1. intermetallic AuCuZn₄ (C2/m): r²SCAN volume per atom 14.0 Å³ per atom
2. Cu₃PS₄ (copper thiophosphate) (P4̄3m): GAM bulk modulus K 57 GPa
3. intermetallic V₂NbIr₃ (P4/mmm): GGA-PBEsol C33 449.8 GPa, C44 159.1 GPa, VRH Poisson's ratio 0.309, polycrystalline longitudinal sound velocity 5.551 km/s, S-wave velocity of the polycrystalline material 2.917 km/s, θD from the mean sound velocity 401.7 K
4. intermetallic Cu₇Cd (Fm3̄m), under uniaxial strain of +1.5% in the [001] direction: r²SCAN density 9.168 g/cm3, average nearest-neighbour interatomic distance 2.595 Å, min. Cd–1NN distance 2.595 Å, longest Cd–X distance (X = first-shell neighbor) 2.622 Å, ⟨ε⊥⟩ -0.597 %
5. CF₅NS₂ (P1̄), ε_biax = +2% in the (100) plane: r2SCAN+D3(BJ) energy difference ΔE with respect to the unstrained lattice -0.267 meV per atom, average in-plane stress (σxx + σyy)/2 (tensile > 0) 0.391 GPa
6. intermetallic IrCuAl₂ (Cmme), under uniaxial strain of -2.4% in the [010] direction: HSEsol volume per atom 12.9 Å³ per atom
7. NiAu2Sn4 (C2/m): BEEF-vdW calculated VBM–CBM gap 0.00 eV
8. Mg₃S₂Se (Cm): r2SCANh calculated VBM–CBM gap 4.19 eV
9. Cr₂CdGeO₆ (R3): r²SCAN C44 94.94 GPa, highest spin magnetic moment among all atomic sites 2.621 Bohr magnetons, VRH Poisson's ratio 0.305, polycrystalline longitudinal sound velocity 7.385 km/s, S-wave velocity of the polycrystalline material 3.911 km/s, θD from the mean sound velocity 596.3 K
10. aluminum indium tantalum oxide (AlInTa₂O₈) (Cm): r²SCAN calculated direct band gap 4.856 eV
11. intermetallic YHf₂Al₄ (I4/mmm), ε_biax = -1.6% in the (001) plane: r²SCAN volume per atom 19.7 Å³ per atom
12. ordered Sn₀.₂Si₀.₈ (Imm2): GFN1-xTB (tight binding) volume per atom 23.7 Å³ per atom
13. intermetallic ZrPd₆Bi (P4/mmm): rev-vdW-DF2 formation energy from the elements -0.47 eV per atom
14. C₄OS₅ (Pc), under an applied pressure of 2 GPa: r2SCAN+D4 volume per atom 16.2 Å³ per atom [experiment: C4OS5 (Pc) at ambient pressure: volume = 18.66 Å³/atom (294 K, diffraction)]
15. Ta₂O₅ (tantalum pentoxide) (C2/m), ε_biax = -2.25% in the (010) plane: LAK conduction-band effective mass 0.72 m_0
16. NaGaTe2 (P-4m2), on the lattice of AgGaTe2: r²SCAN average nearest-neighbour interatomic distance 2.662 Å, average nearest-neighbor distance at the 4-coordinate Na site 2.829 Å
17. Sb (antimony) (Pm3̄m): rev-vdW-DF2 density of electronic states g(E) within roughly 0.2 eV on either side of the Fermi level 0.535 states/eV per atom, average electron speed at the Fermi level 15.35 10⁵ m/s
18. intermetallic Ba₂PdCu₃Ga₄ (P4̄m2): GGA-PBEsol bulk modulus K 60 GPa
19. intermetallic NiSn₄ (P3₁21): BEEF-vdW volume per atom 24.1 Å³ per atom
20. calcium nickel titanium oxide (Ca₃NiTiO₆) (R3̄c), fixed Ca₃NiMnO₆ cell: HSE calculated VBM–CBM gap 4.54 eV
21. Co2MnGa (Pm-3m): PET-OMat-S (machine-learned potential) GH 83.45 GPa, Hill Young's modulus EH 216.4 GPa, maximum phonon frequency at Γ (simulation cell) 291.5 cm^-1, configurational energy (Fm3̄m ordering taken as zero) 43.95 meV per atom, VRH Poisson's ratio 0.297, polycrystalline longitudinal sound velocity 5.795 km/s
22. Bi₂SO₅ (P1): r²SCAN volume per atom 14.4 Å³ per atom
23. AlFe₃SiGe (P4mm): GGA-PBEsol density of electronic states g(E) within roughly 0.4 eV on either side of the Fermi level 0.708 states/eV per atom, configurational energy (P4/mmm ordering taken as zero) -6.131 meV per atom
24. hafnium titanium chromium carbide (HfTi₃CrC₅) (R3m): PET-OMat-S (machine-learned potential) bulk modulus K 247 GPa
25. Hf3ZrCN2 (R3m), +4.5% uniaxial strain along [11-20], other dimensions held: GGA-PBEsol density of electronic states g(E) within roughly 0.2 eV on either side of the Fermi level 0.485 states/eV per atom, energy difference ΔE with respect to the unstrained lattice 28.63 meV per atom, applied uniaxial stress (σ > 0 for tension) 15.26 GPa
26. lead zinc sulfide (Pb₃Zn₂S₅) (I4/mmm): GGA-PBEsol volume per atom 22.4 Å³ per atom
27. Mn3PtNi2 (Pmma): GGA-PBEsol formation energy from the elements -0.02 eV per atom
28. Na2SiS3 (C2/m): PET-MAD-S 1.6 (machine-learned potential) (remark: without LO-TO splitting) ω_max(Γ) 585 cm^-1
29. intermetallic NiPt₅Zn₄ (P4/mmm): GGA-PBEsol (remark: without LO-TO splitting) ω_max(Γ) 237 cm^-1
30. ε-dititanium nitride, under uniaxial strain of -4.5% in the [001] direction: r²SCAN unit cell dimension a 4.982 Å, c 2.886 Å, density 5.087 g/cm3, average nearest-neighbour interatomic distance 2.033 Å, min. N–1NN distance 2.033 Å, longest N–X distance (X = first-shell neighbor) 2.090 Å [experiment: unstrained Ti2N (P42/mnm): density = 4.91 g/cm³ (X-ray density); unstrained Ti2N (β, TiO2 type, P42/mnm): a = 4.946, c = 3.03 Å]
31. C18H4Cl4As4S4 (P-1), -1.5% uniaxial strain along [001]: HSE06+D3(BJ) calculated VBM–CBM gap 1.51 eV
32. intermetallic Y₃Co₇Pt₂ (R3̄m): SevenNet-0 (machine-learned potential) formation energy from the elements -0.34 eV per atom